Simulation summary

When a neutral Mg vacancy in MgZn3S3Te in P3m1 (32-atom cell, from the pure elements) is calculated with PBEsol (remark: doubtful), the E_f is 4.5 eV.
When the (010) facet of ordered Ge0.5Si0.5O2 in Cmmm (slab thickness = 9.3 Å) is calculated with PBEsol, the ionisation energy is 7.6 eV.
When the (100) surface of rutile TiO2 in P42/mnm (6.9 Å film) is calculated with HSEsol, the calculated energy gap is 3.7 eV. In the lab, bulk TiO2 (rutile, P42/mnm) shows a band gap of 3.05 eV (crystalline).
When the point defect v_Y[0] in InYSc2N4 in Pmm2 (32-atom simulation cell) is calculated with PBE (remark: doubtful: the moment doesn't fit the electron count, so bands are partly filled on this k-mesh), the net spin magnetization integrated over the cell is 2.014 μB and the maximum site-projected spin moment is 0.260 μB.
We ran LAK on VWSi in P-62m and found that its calculated energy gap is 0.0 eV.
We ran MS2 on the point defect Cd_Zn in Ta2ZnS4 in P-3m1 (substitution level 1/4) and found that its average DOS within approximately ±0.4 eV of the Fermi level is 0.243 states/eV per atom.
We ran r²SCAN on Hg4ZnSeTe4 in R3m (remark: doubtful: it includes the strain energy of another functional's geometry) and found that its E_f is -0.3 eV atom⁻¹.
We ran LDA on the (11-20) facet of θ-tantalum mononitride in P-6m2 (slab thickness = 5.9 Å) and found that its E_vac − EF is 4.6 eV. In the lab, TaN (phase not stated) shows a work function of 4.3 eV (film, approximate, gate metal).
When the (001) facet of rock-salt rubidium fluoride in Fm-3m (slab thickness = 16.8 Å) is calculated with PBEsol, the mean distance to the closest neighbouring atom is 2.779 Å, the distance between the top and bottom atomic planes of the slab is 14.03 Å and the minimum distance between any two atoms is 2.755 Å.
When ZnRh2O4 in Fd-3m is calculated with PBEsol, the birefringence (ne − no) is 0.000.
When the point defect H_i[0] in Sc2AlN3 in C2/m (36-atom cell, chemical potentials of the pure elements) is calculated with LDA (remark: doubtful), the E_f is 0.7 eV.
When the point defect Ga_Si (next to 2 Ge and 2 Si) in Si2CGe in Pmm2 (substitution level 1/16) is calculated with r²SCAN, the average DOS within approximately ±0.4 eV of the Fermi level is 0.185 states/eV per atom.
We ran PBEsol on MgFeB4 in P6/mmm and found that its average DOS within approximately ±0.2 eV of the Fermi level is 0.464 states/eV per atom, its near-EF spin polarization is -2.90 % and its maximum site-projected spin moment is 1.921 μB.
When BiSbSeTe2 in P21/m is calculated with PBE+D3(BJ), the unit cell dimension a is 7.346 Å, the unit-cell parameter b is 4.237 Å, the cell length c is 10.13 Å, the volumetric mass density is 7.214 g/cm³, the mean distance to the closest neighbouring atom is 2.984 Å and the interaxial angle β in the conventional cell is 103.9 degrees.
When the (110) facet of ordered Cd0.5Hg0.5Te in Pmc21 (slab thickness = 8.0 Å) is calculated with HSE06, the ionisation energy is 5.6 eV.
We ran r²SCAN on the (010) facet of HgP4 in P21/c (slab thickness = 10.4 Å) and found that its mean distance to the closest neighbouring atom is 2.260 Å, its distance between the top and bottom atomic planes of the slab is 9.532 Å and its minimum distance between any two atoms is 2.137 Å.
We ran PBEsol on the point defect Al_Zn (site 2 of 2) in Zn3P2S8 in P-4n2 (substitution level 1/6) and found that its unit cell dimension a is 7.681 Å, its cell length c is 9.116 Å, its ⟨d⟩ from the doped site to its 4 NNs is 2.276 Å and its volumetric strain based on volume per atom is -0.428 %.
When ordered MoSe0.75Te1.25 in Pm is calculated with rev-vdW-DF2, the average DOS within approximately ±0.4 eV of the Fermi level is 0.345 states/eV per atom.
We ran r²SCAN on antifluorite diberyllium boride and found that its average DOS within approximately ±0.2 eV of the Fermi level is 0.236 states/eV per atom and its mean carrier speed at the Fermi energy is 10.21 10⁵ m/s.
When wurtzite zinc(II) sulfide (-0.5% biaxial strain in the (0001) plane) is calculated with PBE, the unit cell dimension a is 3.827 Å and the cell length c is 6.326 Å. In experiments on unstrained ZnS (wurtzite, P63mc), a = 3.814, c = 6.258 Å (metastable phase, stable above 1020 C).
When the (101) facet of LaFe2Si2 in I4/mmm (slab thickness = 15.0 Å) is calculated with PBE (remark: doubtful), the E_vac − EF is 4.5 eV.
When cubic dimagnesium silicide is calculated with LDA, the GH is 49.25 GPa, the aggregate Young's modulus Y (VRH) is 116.0 GPa, the elastic stiffness constant C11 is 126.7 GPa, the elastic stiffness constant C12 is 26.54 GPa, the elastic stiffness constant C44 is 48.70 GPa and the isotropic Poisson ratio (VRH) is 0.177. In the lab, Mg2Si (Fm-3m) shows a shear modulus of 47.6 GPa (Voigt average from measured stiffnesses), a Young's modulus of 110 GPa (resonant ultrasound), a C11 of 121 GPa (300 K), a C12 of 22 GPa (300 K), a C44 of 46 GPa and a Poisson's ratio of 0.18.
When the (11-20) surface of CoCu in P-6m2 (5.0 Å film) is calculated with PBE, the mean distance to the closest neighbouring atom is 2.384 Å, the distance between the top and bottom atomic planes of the slab is 3.699 Å and the minimum distance between any two atoms is 2.332 Å.
When the point defect Pt_Au in L12 AuAg3 in Pm-3m (substitution level 1/8) is calculated with PBEsol, the substitution energy is 0.2 eV.
When Zn3Ag5 in Amm2 is calculated with PET-OMAD-S (machine-learned potential), the elastic-constant Debye temperature TD is 231.0 K.
When dicopper oxide in P42/nnm (+1.2% biaxial strain in the (001) plane) is calculated with PBEsol, the unit cell dimension a is 4.276 Å and the cell length c is 4.130 Å.
When the (100) facet of ZrPtSi2 in Pmn21 (slab thickness = 8.1 Å) is calculated with r²SCAN, the average DOS within approximately ±0.2 eV of the Fermi level is 0.349 states/eV per atom.
We ran PBE+D3 on the (11-20) facet of InAlPSb in P3m1 (slab thickness = 4.3 Å) and found that its CBM depth below vacuum is 3.5 eV.
We ran HSE06 on the (010) facet of aluminium niobate in Pbcn (slab thickness = 16.9 Å) and found that its calculated energy gap is 4.2 eV.
We ran PBE on TiPtSi2 in Pmn21 and found that its unit cell dimension a is 4.044 Å, its unit-cell parameter b is 5.657 Å, its cell length c is 5.110 Å, its volumetric mass density is 8.497 g/cm³, its mean distance to the closest neighbouring atom is 2.563 Å and its minimum distance between any two atoms is 2.540 Å.
When the (11-20) facet of AuCu3 in R-3m (slab thickness = 8.1 Å) is calculated with PBEsol, the calculated energy gap is 0.0 eV. Experiment gives bulk AuCu3 (Fm-3m) a band gap of 0 eV (a metal, no gap).
We ran r²SCAN on the (10-10) facet of Sc2InN3 in P-3m1 (slab thickness = 5.6 Å) (remark: doubtful: it includes the strain energy of another functional's geometry) and found that its surface energy γ is 3.0 J m⁻².